formula	space group	system	theory	compression modulus [GPa]	observed
ordered Ga₀.₅Al₀.₅P	P3m1, trigonal	-2% biaxial strain in the (0001) plane	GGA-PBEsol	97	-
diamond cubic Si	Fd-3m	-	GGA-PBEsol	94	bulk modulus = 97.8 GPa